DFT results

crystal; space group; system; expt.; functional; remark; VBM depth below vacuum [eV]
rhombohedral FrNbF6; R-3, rhombohedral; (11-20) facet, 8.1 Å thick film; -; r2SCAN; -; 9.91
In4AlP4Sb; I-4m2; (100) surface, 8.4 Å film; -; HSEsol+SOC; doubtful: this k-mesh is coarse for a metal; 5.00
tetragonal ordered MgS0.5Te0.5; I-42d, tetragonal; (110) facet, 6.4 Å thick film; -; HSE06; -; 6.18
tetragonal Li2BaGeO4; I-42m, tetragonal; (100) facet, 5.4 Å thick film; -; r²SCAN+D3(BJ)-ATM; -; 5.67
hexagonal zirconium(IV) selenide; P6_3mc, hexagonal; two-dimensional crystal, 3-layer; ZrSe2 (P-3m1): ionisation energy = 6.12 eV (single crystal, (001) face, photoemission); rev-vdW-DF2; doubtful; 5.76
rhombohedral HfTeHI; R3m, rhombohedral; two-dimensional crystal, 3-layer; -; r²SCAN+D3(BJ); doubtful; 2.42
Pb3SSe2; P21/m; (010) surface, 6.4 Å film; -; HSE06; -; 4.90
Rb2SbF5; Cmcm; (001) surface, 6.8 Å film; -; r2SCAN; -; 6.10
CaLaPTe; R3m; (11-20) surface, 6.5 Å film; -; r2SCAN; -; 3.79
rhombohedral ScCuOS; R-3m, rhombohedral; (11-20) facet, 5.4 Å thick film; -; HISS; -; 5.19
monoclinic germanium(IV) oxide; -; (001) facet, 4.4 Å thick film; -; r2SCAN; -; 7.37
trigonal Hf2SnSe6; P-31m, trigonal; two-dimensional crystal, 4-layer; -; TASK; -; 6.22
orthorhombic Y2GeSb; Cmcm, orthorhombic; (001) facet, 4.1 Å thick film; -; LDA; -; 3.69
LaFI2; P63/mmc; sheet, 4 layers; -; rev-vdW-DF2; -; 6.56
Co2Ge3O8; C2/m; (100) surface, 14.3 Å film; -; r2SCAN; doubtful: the cells may be in different spin or electronic states, so their differences needn't come from the stated change; 4.83
orthorhombic Ba2PbF6; Immm, orthorhombic; (001) facet, 6.4 Å thick film; -; PBEsol; -; 5.23
monoclinic C3N2H4I; C2/m, monoclinic; two-dimensional crystal, 2-layer; -; r²SCAN+D3(BJ); -; 5.79
tetragonal YCuOSe; P4/nmm, tetragonal; (100) facet, 7.7 Å thick film; -; HSE06; -; 4.15
rhombohedral InAl3P2As2; R3m, rhombohedral; (11-20) facet, 8.0 Å thick film; -; rev-vdW-DF2; -; 5.49
trigonal CaMg2P2O8; P-3, trigonal; (10-11) facet, 11.5 Å thick film; -; PBEsol; -; 6.70
orthorhombic bismuth(III) fluoride; Pnma, orthorhombic; (100) facet, 16.3 Å thick film; -; PBEsol; -; 7.25
sodium monophosphide; -; slab model of the (001) surface, ca. 10 Å thick, outermost sodium exchanged for lithium; -; vdW-DF; -; 3.58
ScSeCl; -; neutral vacancy on the Sc sublattice in a sheet, 36-atom simulation cell; -; HSE06; doubtful; 7.24
TlSe-type thallium indium telluride; -; (101) facet, 8.1 Å thick film; -; LDA; -; 4.95